1. Bi6O8S (#148): r2SCAN meta-GGA reciprocal of the direction-averaged inverse hole effective mass 1.666 mₑ
2. C12H12N2Te2 (P-1): r²SCAN+D3(BJ)-ATM calculated bandgap energy 1.59 eV
3. C17H22B10 (#2), P = 0.5 GPa: HSE06+D3 (remark: doubtful) reciprocal of the direction-averaged inverse hole effective mass 4.289 mₑ
4. HgI (#139), P = 2 GPa: BEEF-vdW atomic volume 35.6 Å3/atom; vs experimental value: HgI (I4/mmm) at ambient pressure: volume 34.92 Å³/atom (150 K, diffraction)
5. CoZrSi (#62), -1.2% isotropic strain within the (010) plane: r²SCAN+rVV10 calculated bandgap energy 0.00 eV
6. TaLaMg2O6 (#148): DD-r²SCANH calculated bandgap energy 6.83 eV
7. MoCrNb4B4 (#83): PET-OMat-S (machine-learned potential) c44 195.6 GPa, ν (Hill average) 0.218, vL (polycrystal) 7.892 km s⁻¹, vt (polycrystal) 4.740 km s⁻¹, Debye temperature from elastic wave velocities 682.1 K
8. WVZr (#74), +1.2% uniaxial strain parallel to [001]: rev-vdW-DF2 average DOS within approximately ±0.2 eV of the Fermi level 1.162 states/eV per atom